## monoclinic Al8As5P3 (Pm), uniaxial strain ε = -2.4% along [001]
PBEsol results
atomic volume: 21.7 Å³ per atom

## cubic AgCo (Pm-3m)
PBE results
electronic density of states near the Fermi level (within about 0.2 eV): 1.265 states/eV per atom
spin polarization near E_F: -77.14 %
second-order elastic constant C11: 112.4 GPa
second-order elastic constant C12: 135.1 GPa
second-order elastic constant C44: 98.68 GPa
largest on-site spin moment: 1.751 Bohr magnetons

## rhombohedral Cl6GaTi (R3)
LDA results
net magnetization: 0.12 μB per atom

## monoclinic O8Si3Ti (C2/m), biaxial ε_∥ = +2.25%, (010) plane
LAK results
theoretical energy band gap: 2.56 eV

## tetragonal Bi2GeTe4 (I-4m2)
PET-OMat-S (machine-learned potential) results
remark: without LO-TO splitting
highest-frequency Γ mode without LO–TO splitting: 105 cm⁻¹
measured: Bi2GeTe4 (R-3m): highest zone-centre phonon 159.8 cm⁻¹ (single crystal, 4 K, Raman scattering)

## VRuSi (F-43m)
rSCAN results
electronic density of states near the Fermi level (within about 0.2 eV): 1.505 states/eV per atom
Fermi velocity averaged over the Fermi surface: 2.382 10⁵ m/s

## In2Al3N2As3 (R3m)
MACE-MPA-0 (machine-learned potential) results
formation energy: -0.22 eV per atom

## monoclinic Al2InN6Sc3 (C2)
PBEsol results
atomic volume: 10.5 Å³ per atom

## Ag2In (P63/mmc), at 6 GPa
revTPSS results
electronic density of states near the Fermi level (within about 0.2 eV): 0.193 states/eV per atom

## orthorhombic Ag2CuSn (Pmm2), biaxial ε_∥ = +2%, (001) plane
LDA results
strain energy: 6.359 meV per atom
mean biaxial stress (tension positive): 2.958 GPa

## Cu2TiSnO6 (R3)
LDA results
net magnetization: 0.20 μB per atom

## hexagonal MnAs (manganese arsenide) (P63/mmc), relaxed from P63/mmc
optB88-vdW results
net magnetization: 1.35 μB per atom
measured: saturation moment per atom 1.65 μB (0 K, absolute saturation)

## tetragonal MoN2Zr (P4/mmm)
r2SCAN results
incompressibility: 296 GPa

## tetragonal Li4NH (lithium nitride hydride) (I41/a)
PBEsol results
remark: without LO-TO splitting
highest-frequency Γ mode without LO–TO splitting: 897 cm⁻¹
measured: highest zone-centre phonon 775 cm⁻¹ (powder, Raman spectroscopy)

## orthorhombic BiLiSeTe (Pmn21), uniaxial strain ε = +3% along [001]
GLLB-SC results
remark: doubtful
hole effective mass m_h* harmonically averaged over directions: 0.791 mₑ

## Cs2CdS2O6 (R-3m), at 1.5 GPa
PBEsol results
theoretical energy band gap: 3.41 eV

## GeSi3 (P2/m), +0.8% biaxial strain in the (001) plane
r2SCAN results
remark: without LO-TO splitting
highest-frequency Γ mode without LO–TO splitting: 499 cm⁻¹
measured: Si0.75Ge0.25 (diamond-type random alloy, Fd-3m): highest zone-centre phonon 502 cm⁻¹ (film, 300 K, Raman scattering)

## tetragonal Co2FeNi (P4/mmm), same cell size and shape as FePt2Ni
PBE results
net magnetization: 1.74 μB per atom

## rock-salt silicon carbide (Fm-3m)
PET-MAD-S 1.6 (machine-learned potential) results
remark: doubtful: it includes the strain energy of another functional's geometry
formation energy: 0.46 eV per atom
measured: SiC (phase not stated): formation enthalpy -65.3 kJ/mol (298 K, marked uncertain)

## trigonal CrN3NbTi (P3m1), biaxial ε_∥ = -1%, (0001) plane
PBEsol results
strain perpendicular to the (0001) plane: 0.953 %

## cubic GeTe (Fm-3m)
r2SCAN results
atomic volume: 26.6 Å³ per atom
measured: volume 26.81 Å³/atom (diffraction)

## In4Ga2Se5S, sheet, -1.5% biaxial strain in its plane
PBE+D3 results
remark: doubtful
ionization energy: 5.86 eV

## orthorhombic In2P2Pb (Cmcm)
PBE results
remark: doubtful
electronic density of states near the Fermi level (within about 0.2 eV): 0.316 states/eV per atom

## NbAs2 (C2/m)
PET-OMAD-S (machine-learned potential) results
formation energy: -0.58 eV per atom

## orthorhombic ClIIn2 (Amm2), biaxial ε_∥ = +2.4%, (001) plane
GLLB-SC results
hole effective mass m_h* harmonically averaged over directions: 0.359 mₑ

## pyrochlore Bi2Sn2O7 (Fd-3m)
SevenNet-0 (machine-learned potential) results
atomic volume: 14.1 Å³ per atom

## trigonal AuCl6Cu5 (P3m1)
SevenNet-0 (machine-learned potential) results
remark: without LO-TO splitting
highest-frequency Γ mode without LO–TO splitting: 294 cm⁻¹

## Cd2Ti2P3Cl3 (C2/m)
LDA results
remark: doubtful: the gap is so narrow that the bands may be inverted
hole effective mass m_h* harmonically averaged over directions: 0.723 mₑ

## tetragonal GeN8Si4Zr (I-4), biaxial ε_∥ = -1.6%, (001) plane
PBE results
remark: doubtful
hole effective mass m_h* harmonically averaged over directions: 2.064 mₑ

## Ga3AlAs3Sb (Pm)
GFN1-xTB (tight binding) results
remark: without LO-TO splitting
highest-frequency Γ mode without LO–TO splitting: 321 cm⁻¹

## CdMnTe2 (Cm), +1.5% uniaxial strain along [010]
PW91 results
net magnetization: 0.00 μB per atom

## rhombohedral Al2GaO6Sc (R3)
PBEsol results
atomic volume: 9.5 Å³ per atom